Computed values

In the lab, GaInO3 (β-Ga2O3 type, C2/m) shows a band gap of 3.3 eV (approximate). With GGA-PBEsol, we obtain for GaInO3 (R-3) a theoretical smallest direct gap of 1.603 eV.
With GGA-PBE, we obtain for ordered Si0.5Ge0.125Sn0.375 (P2) a heat of formation of 0.14 eV/atom.
Calculations on the (100) surface of ZrCuSiP (P4/nmm) (7.1 Å film) with r²SCAN yield an electron work function of 4.74 eV.
With r2SCAN+D3(BJ), we obtain for a 2D form of GaTeCl (Pnnm) (number of layers: 1) an EA of 4.11 eV.
Calculations on Ga4TeSeS2 (Cm) with r2SCAN+D3(BJ) (remark: doubtful) yield a CBM effective mass of 0.21 mₑ.
Calculations on a neutral F vacancy in Cd2NF (R-3m) (28-atom cell, from the pure elements) with PET-MAD-S 1.6 (machine-learned potential) yield a formation energy E_f of 4.53 eV.
Calculations on the (110) surface of AgTaS3 (Cmcm) (9.7 Å film) with r²SCAN yield an EA of 5.11 eV.
Calculations on NbTaAsP (Imm2) with GGA-PBE (remark: doubtful: it includes the strain energy of another functional's geometry) yield a heat of formation of -0.78 eV/atom.
With revPBE, we obtain for Ta9Co2S6 (P-62m) a heat of formation of -0.73 eV/atom.
In experiments on MoS1.5Se0.5 (alloy, P63/mmc), the optical gap is 1.79 eV (1 layer, photoluminescence). With r²SCAN, we obtain for a 2D form of ordered MoS1.5Se0.5 (C2/m) (2-layer) a theoretical bandgap of 1.35 eV.
Calculations on the (010) surface of In4Sn (C2/m) (7.1 Å film) with LDA yield an electron work function of 4.23 eV.
Calculations on Ge3Si2C3 (P3m1) with PBE+D3(BJ) yield an electronic DOS in a window of about ±0.4 eV centered on the Fermi energy of 0.109 states/eV per atom.
With GGA-PBEsol, we obtain for a neutral missing Al atom (VAl) in ordered Ga1.5Al0.5O3 (Cm) (40-atom simulation cell, with respect to the elemental phases) a formation energy E_f of 12.45 eV.
With AM05, we obtain for substitutional P on the B site (PB) in orthorhombic chromium monoboride (sublattice concentration 1/12) (remark: doubtful: it includes the strain energy of another functional's geometry) a substitution energy E_sub of 1.39 eV.
Calculations on γ''-Ni3Nb (I4/mmm) with vdW-DF-C09 yield an electronic DOS in a window of about ±0.2 eV centered on the Fermi energy of 0.421 states/eV per atom and an average Fermi velocity of 4.022 10⁵ m/s.
With GGA-PBE, we obtain for substitutional P on the C site (PC) (site 4 of 6) in TaSiC2 (P3m1) (sublattice concentration 1/18) a substitution energy E_sub of -0.37 eV.
As measured, the (110) surface of InP (F-43m) has an electron affinity of 4.4 eV ((110) face, derived from the photoelectric threshold). With r²SCAN, we obtain for the (110) face of zinc blende indium phosphide (film thickness 10.5 Å) an EA of 4.04 eV.
As measured, Co (Fm-3m) has a mean surface energy of 1.95 J/m² (solid at melting point). Calculations on the (111) surface of Co (Fm-3m) (16.1 Å film) with GGA-PBEsol yield a surface energy γ of 2.48 J/m2.
With GFN1-xTB (tight binding), we obtain for a neutral C antisite on the Si site (CSi) (site 3 of 4) in TaSi4C5 (P3m1) (40-atom supercell) an electronic DOS in a window of about ±0.4 eV centered on the Fermi energy of 0.252 states/eV per atom.
With LDA, we obtain for the (100) surface of K2PtH4 (I4/mmm) (14.2 Å film) (remark: doubtful: it includes the strain energy of another functional's geometry) a surface energy γ of 0.34 J/m2.
With GGA-PBE, we obtain for the (0001) face of CoFe4 (R-3m) (film thickness 4.1 Å) an electron work function of 3.77 eV.
With PBE+D4, we obtain for the (100) face of Al2InPAs2 (Imm2) (film thickness 6.1 Å) an ionization potential (IP) of 5.38 eV.
Calculations on substitutional Ag on the Zn site (AgZn) in BCT-zinc oxide (sublattice concentration 1/16) with GGA-PBEsol yield a cell parameter a of 5.585 Å, a length of lattice vector c of 3.237 Å, an avg. dopant–NN distance (4 neighbors) of 2.203 Å and a ΔV/V (per-atom volumes) of 1.713 %.
Calculations on a 2D form of 3R-niobium disulfide (R3m) (3-layer) with SCAN yield an electronic DOS in a window of about ±0.2 eV centered on the Fermi energy of 0.835 states/eV per atom.